Computed values

BaSnTi2O6 (space group Amm2)
functional: PBEsol
volume: 13.0 Å³ per atom

tetragonal SnP
functional: r2SCAN
density of states within about 0.2 eV of the Fermi level: 0.243 states/eV per atom
mean Fermi velocity: 13.87 10⁵ m/s

As2 Cu1 Tm1 (space group P4/nmm, no. 129)
functional: r2SCAN+D4
remark: not the ground state
magnetic moment: 0.42 μB per atom

Ag3NiF6 (space group Fm-3m)
functional: PBE+U
formation energy: -1.53 eV per atom

NaTl-type NaIn
functional: PET-OMat-S (machine-learned potential)
volume: 26.3 Å³ per atom
measured: volume = 24.63 Å³/atom (diffraction)

Ge2 O8 Si1 Sn1 (space group C2, no. 5), +3% (100) biaxial strain, out-of-plane dimension fixed
functional: PBEsol
energy relative to the unstrained cell: 2.277 meV/atom
mean in-plane stress, positive in tension: 1.126 GPa

Co1 Fe2 Mn1 (space group R3̄m, no. 166), +2% [112̄0] uniaxial strain
functional: MEAM (force field)
energy relative to the unstrained cell: 1.999 meV/atom
uniaxial stress, positive in tension: 2.595 GPa

As1 In3 Sb2 (space group I4̄m2, no. 119)
functional: PBE+D3
formation energy: -0.16 eV per atom

I2 Nb1 O1, two-dimensional (2D) nanosheet
functional: r2SCAN
ionization energy: 5.49 eV

Cd3 Si1 Te1 (space group Pmmm, no. 47)
functional: LDA
remark: without LO-TO splitting
highest zone-center phonon: 278 cm⁻¹

O6 Si2 Ti1 (space group C2, no. 5), +0.5% equibiaxial strain in (100)
functional: MACE-MPA-0 (machine-learned potential)
energy relative to the unstrained cell: 0.174 meV/atom
mean in-plane stress, positive in tension: 0.358 GPa

Ag3 Cl5 Cu2 (space group C2/m, no. 12), -3% equibiaxial strain in (010)
functional: LDA
calculated band gap: 0.56 eV